DFT (PBEsol) gives a freestanding sheet of ZnSn5O6 (remark: doubtful) an electron affinity of 2.5 eV.
PBE+D3(BJ) gives ordered NbS0.5Se1.5 (#187) (+0.5% biaxial strain parallel to (0001)) a volume of 21 Å³ per atom.
DFT (PBEsol) predicts that CuSiSb2 (#123) has a density of states within about 0.2 eV of the Fermi level of 0.499 states/eV per atom.
PET-OMat-S (machine-learned potential) predicts that LaTaO4 (P2/c) (-1% uniaxial strain along [001]) has an energy relative to the unstrained cell of 0.820 meV/atom and a uniaxial stress, positive in tension of -1.826 GPa.
hybrid DFT (HSE06) predicts that ZnS (#160) has a theoretical band gap of 3.5 eV. As measured, ZnS (phase not stated) has a band gap of 3.6 eV (300 K).
SCAN predicts that W3NbSe2Te6 (#6) has a density of states within about 0.4 eV of the Fermi level of 0.287 states/eV per atom.
PW91 predicts that cubic SrTiO3 (#221) (under 4.5 GPa pressure) has an electron effective mass of 0.53 electron masses. When SrTiO3 (Pm-3m) is measured, the electron mass is 1.8 mₑ (roughly, a density-of-states mass, at light doping, below 9 K, from the electronic specific heat, on Nb-doped single crystals).
PET-MAD-S 1.6 (machine-learned potential) predicts that In3AlNAs3 (#156) has a volume of 23 Å³ per atom.